Calculations on tetragonal TiMo₃ (space group P4/mmm) with r2SCAN yield a ⟨ρλ⟩ (orientational average) of 6.431 10⁻¹⁶ Ω m², a ρ_0λ within the basal plane of 6.542 10⁻¹⁶ Ω m², a product of resistivity and electron mean free path along the c direction of 6.220 10⁻¹⁶ Ω m², a Poisson's ratio ν_H in the Hill approximation of 0.361, a polycrystalline longitudinal sound velocity of 6.008 km/s and a polycrystalline shear wave velocity of 2.799 km/s.

With PBEsol, we obtain for Ti (space group P6/mmm) (-0.5% uniaxial strain along [1-100]) a room-temperature resistivity of 50 μΩ·cm. Experimentally, unstrained Ti (α, hcp, P63/mmc) has a resistivity of 42 μΩ cm (293 K).

With PBEsol, we obtain for tetragonal Pt₂Si (at 6 GPa) a relative volume variation of -2.444 %.

Calculations on trigonal TaMo₂ (space group P3̄m1) with PBE yield a computed E_gap of 0.0 eV.

With PBEsol, we obtain for 3R-CuAlO₂ an a of 2.851 Å, a lattice constant c of 16.93 Å, a D_calc of 5.124 g/cc, a mean nearest-neighbor separation of 1.869 Å, a shortest bond length from Al to its first coordination sphere of 1.908 Å and a longest Al bond length in the first coordination shell of 1.908 Å. In the lab, it shows a = 2.852, c = 16.83 Å (delafossite, powder X-ray diffraction) and a density of 5.06 g/cm³ (delafossite).

Calculations on C (space group R-3m) (-1.5% biaxial strain in the (0001) plane) with GFN1-xTB (tight binding) yield a mean atomic volume of 8 Å3/atom. Experimentally, unstrained C (Fd-3m) has a volume of 5.67 Å³/atom (diffraction).

With PW91, we obtain for tetragonal ordered Sc₀.₂₅In₀.₂₅Al₀.₅N (space group P4mm) a computed lowest direct band-gap energy E_dir of 0.812 eV.

Calculations on beta-NaN₃ with LDA yield a harmonic average of the effective mass of holes over crystal directions of 1.971 m0, a C11 of 40.19 GPa, a C12 of 20.06 GPa, a C13 of 30.89 GPa and a C33 of 123.8 GPa.

With revPBE, we obtain for NaCl-type BaS a mean atomic volume of 34 Å3/atom. As measured, it has a volume of 32.58 Å³/atom (diffraction).

Calculations on tetragonal ordered Cd₀.₅Zn₀.₅O (space group P4̄m2) with PET-OMAD-S (machine-learned potential) yield a G_H of 26.30 GPa, a VRH-averaged elastic modulus E of 73.59 GPa, a C11 of 168.3 GPa, a C12 of 78.91 GPa, a C13 of 113.7 GPa and a C33 of 147.9 GPa.

With PBEsol, we obtain for TaNbRu2 (space group P4/mmm) a C13 of 198.3 GPa, a C33 of 353.0 GPa, a C44 of 80.25 GPa, a ħω_p (directional average) of 5.765 eV, a Drude plasma frequency for light polarized in the basal plane of 5.833 eV and a ħω_p,c of 5.627 eV.

Calculations on LiMgAs (space group F-43m) with LDA yield an electron band mass of 0.29 m0.

Calculations on tetragonal Sr₂ZnN₂ (space group I4/mmm) with PBE yield a mean atomic volume of 19 Å3/atom. In the lab, it shows a volume of 19.24 Å³/atom (diffraction).

Calculations on β-SrCN₂ (+1.6% biaxial strain in the (0001) plane) with LDA yield a mean atomic volume of 17 Å3/atom. Experimentally, unstrained SrCN2 (R-3m) has a volume of 17.12 Å³/atom (293 K, diffraction).

With SCAN, we obtain for PbCl2-type BaI₂ a computed lowest direct band-gap energy E_dir of 3.678 eV.

Calculations on tetragonal ZrTaGe₂ (space group P4/mmm) with PBEsol yield a lowest Γ-point phonon frequency excluding acoustic modes (imaginary reported as negative) of 70.18 cm-1, a phonon-limited basal-plane resistivity at 300 K of 54.20 μΩ·cm, an e-ph resistivity at 300 K (I ∥ c) of 40.15 μΩ·cm, a λ_e-ph of 0.784 and an electron mean free path λ (300 K) of 3.206 nm.

Calculations on cubic LaYSn₆ (space group Fm3̄m) with PET-OMAD-S (machine-learned potential) yield a bulk modulus of 58 GPa.

With PBEsol, we obtain for rock salt NbC (+1.6% biaxial strain in the (111) plane) a mean atomic volume of 11 Å3/atom. In the lab, unstrained NbC (Fm-3m) shows a volume of 11.16 Å³/atom (diffraction).

Calculations on ZnO (+1% uniaxial strain along [0001]) with PBEsol+D3 yield a computed E_gap of 0.9 eV. When unstrained ZnO (wurtzite, P63mc) is measured, the band gap is 3.2 eV.

Calculations on rock salt ScSe (space group Fm3̄m) with r2SCAN (remark: doubtful) yield a room-temperature resistivity of 104 μΩ·cm.

Calculations on MgO with PBEsol yield a bulk modulus of 158 GPa. Experiment gives it a bulk modulus of 160.3 GPa (ground-state structure, not zinc-blende).

Calculations on cubic WRu₂Al (space group Fm3̄m) with PBEsol yield a mean atomic volume of 14 Å3/atom.

With PBE+D3(BJ), we obtain for tetragonal AlPN₂ (space group P4̄m2) (on the lattice of AlBN2) a density of states within about 0.2 eV of the Fermi energy of 0.326 states/eV per atom.

Calculations on Cr3Si-type V₃Au with PET-OMAD-S (machine-learned potential) yield a ΔH_f of -0.1 eV per atom.

With r2SCAN, we obtain for hexagonal LuAuGe (space group P6₃mc) (+1.5% biaxial strain in the (0001) plane) an E_strain of 6.627 meV/atom and an average in-plane stress (tensile positive) of 3.466 GPa.

With PBEsol+D3, we obtain for cubic Rb₄Cl₃F (space group Pm3̄m) a ΔH_f of -2.4 eV per atom.

With PBEsol, we obtain for B1 NaBr (-1% biaxial strain in the (110) plane) a computed lowest direct band-gap energy E_dir of 4.048 eV. Experiment gives unstrained NaBr (rock-salt, Fm-3m) a band gap of 7.5 eV (approximate).

With PBEsol, we obtain for trigonal ZrTa₂C₃ (space group P3̄m1) a room-temperature resistivity of 17 μΩ·cm.

With PBE0, we obtain for tetragonal RbN₃ (space group P4/mmm) a computed E_gap of 5.8 eV.

With GFN1-xTB (tight binding), we obtain for tetragonal ordered Ge₀.₇₅Si₀.₂₅ (space group P4̄m2) (-3% biaxial strain in the (001) plane) an E_strain of 15.73 meV/atom and an average in-plane stress (tensile positive) of -3.616 GPa.

Calculations on tetragonal PbTiO₃ (space group P4mm) with PBEsol yield a G_H of 41.72 GPa, a VRH-averaged elastic modulus E of 105.0 GPa, a C11 of 240.7 GPa, a C12 of 103.4 GPa and a C13 of 72.49 GPa. Measurements on it find a Young's modulus of 81 GPa (298 K), a C11 of 237 GPa (tetragonal), a C12 of 101 GPa (single crystal, Brillouin scattering) and a C13 of 70 GPa (tetragonal).

With revPBE, we obtain for bcc Ba (at 3 GPa) (remark: doubtful) a density of states within about 0.2 eV of the Fermi energy of 1.161 states/eV per atom.